First-principles data

trigonal PbS3Zn2 (space group No. 156) by DD-PBE0 -> calculated smallest direct gap 2.157 eV
monoclinic Ca2Cd3Cu2 (space group No. 12) by DFT-PBEsol -> volume 20.8 Å³/atom
trigonal Ga2SeTe (space group No. 164) by rev-vdW-DF2 -> formation energy -0.44 eV/atom
orthorhombic GaInS2Se (space group No. 36) by MACE-MPA-0+D3(BJ) (machine-learned potential) -> lowest optical phonon at the zone centre (negative if imaginary) 39.42 cm⁻¹
monoclinic Cd5HgO6 (space group No. 12), -0.8% isotropic strain within the (001) plane by DFT (r2SCAN) -> volume 13.3 Å³/atom
cubic Cd6O8Ti (space group No. 225), at 6 gigapascals by GLLB-SC (remark: doubtful: the differences between the cells may be largely numerical noise or rounding) -> hole mass (harmonic mean over directions) 0.814 m_e
hexagonal Cu2Ga2HfZr (space group No. 187), uniaxial strain ∥ [0001]: +0.5% by BEEF-vdW -> density of states within about 0.4 eV of the Fermi level 0.685 states/eV per atom, energy relative to the unstrained cell 0.119 meV/atom, uniaxial stress, positive in tension 0.398 GPa
orthorhombic Co6Cu2FeNi (space group No. 38) by DFT-PBEsol -> net magnetic moment 1.25 μB/atom
tetragonal MoPd4W (space group No. 123), shear strain of +1.5% between the [001] and [110] directions by DFT (r2SCAN) -> mean distance to the nearest neighbour 2.731 Å, shortest distance from Mo to its first shell of neighbours 2.729 Å, longest distance from Mo to its first shell of neighbours 2.757 Å
tetragonal Ge3Si6Sn (space group No. 119) by DFT (r2SCAN) -> formation energy 0.07 eV/atom
rhombohedral Hg3S5Zn2 (space group No. 160), +2% isotropic strain within the (11-20) plane by DFT (LDA) -> calculated band gap 0.00 eV
orthorhombic Pb4SSe2Te (space group No. 74), Imma ordering, 62% unlike pairs by hybrid DFT (HSE06) -> energy relative to the P2/m order 15.61 meV/atom
tetragonal CrMnPt6 (space group No. 123) by DFT-PBEsol -> net magnetic moment 0.83 μB/atom
orthorhombic Ni2O8PSb (space group No. 44) by DFT (LDA) -> density of states within about 0.4 eV of the Fermi level 0.346 states/eV per atom, spin polarisation near the Fermi level -9.49 %, largest spin moment on one atom 0.805 μB
Hf2S2SeTe (space group Cm), at 4 GPa by HSE06+D3(BJ) (remark: doubtful) -> calculated smallest direct gap 0.496 eV
Na2ScSbSe2S2 (space group P2/m) by optPBE-vdW (remark: doubtful) -> mean electron effective mass 0.82 m_e
MnCoGe (space group P63/mmc) by SOGGA -> net magnetic moment 0.96 μB/atom; vs experiment: net moment 0.927 μB/atom
orthorhombic Mg2MoO5 (space group No. 63) by DFT (r2SCAN) -> mean electron effective mass 1.39 m_e
orthorhombic Mo2S8TiW (space group No. 44), uniaxial strain ∥ [001]: +0.8% by r²SCAN+D3(BJ) -> longest distance from Mo to its first shell of neighbours 2.420 Å, mean transverse strain -0.147 %
triclinic C14H18Br2At2N2 (space group No. 2) by DFT-PBEsol -> shear modulus (Hill average) 2.29 GPa, Young's modulus (Hill average) 5.86 GPa, Poisson's ratio (Hill average) 0.281, longitudinal speed of sound in a polycrystal 1.690 km/s, transverse speed of sound in a polycrystal 0.933 km/s
PtZn3 (space group I4/mmm) by DFT-PBEsol -> elastic constant C13 112.9 GPa, elastic constant C33 225.0 GPa, elastic constant C44 77.89 GPa, Poisson's ratio (Hill average) 0.332
orthorhombic Co6Pt5Ti (space group No. 65) by AM05 -> calculated band gap 0.00 eV
triclinic AgAs4AuLi2 (space group No. 1) by DFT-PBEsol -> formation energy -0.21 eV/atom
cubic AlHf3 (space group No. 223) by DFT-PBEsol -> density of states within about 0.2 eV of the Fermi level 0.973 states/eV per atom, shear modulus (Hill average) 59.98 GPa, Young's modulus (Hill average) 153.2 GPa, elastic constant C11 222.9 GPa, elastic constant C12 60.47 GPa, elastic constant C44 48.89 GPa
orthorhombic Al4Co2NiRu (space group No. 25) by DFT (r2SCAN) (remark: without LO-TO splitting) -> highest zone-center phonon frequency 416 cm-1
L12 HfPt3 (space group Pm-3m) by hybrid DFT (HSE06) -> density of states within about 0.2 eV of the Fermi level 0.052 states/eV per atom, shear modulus (Hill average) 125.2 GPa, Young's modulus (Hill average) 322.1 GPa, elastic constant C11 383.7 GPa, elastic constant C12 185.2 GPa, elastic constant C44 146.2 GPa
tetragonal Co2Ge2HfNi (space group No. 115), at the lattice parameters of HfPd2NiGe2 by DFT (r2SCAN) -> density of states within about 0.2 eV of the Fermi level 0.756 states/eV per atom, spin polarisation near the Fermi level -17.42 %, largest spin moment on one atom 1.464 μB
α-cristobalite GeO2 (space group P41212) by hybrid DFT (HSE06) -> calculated smallest direct gap 5.552 eV; vs experiment: GeO2 (rutile, P42/mnm): band gap 4.68 eV
C2H5N11O2 (space group P-1), at 4.5 GPa by HSE06+D3 -> calculated smallest direct gap 2.998 eV
alpha-niobium dioxide (space group No. 88), at 6 gigapascals by DFT (r2SCAN) (remark: without LO-TO splitting) -> highest zone-center phonon frequency 802 cm-1
Ga6NP5 (space group P3m1), +0.5% biaxial strain in the (0001) plane by SCAN+rVV10 -> volume 18.8 Å³/atom
trigonal S8Sn3Ta (space group No. 164), -0.5% isotropic strain within the (0001) plane by OFR2 -> calculated band gap 0.00 eV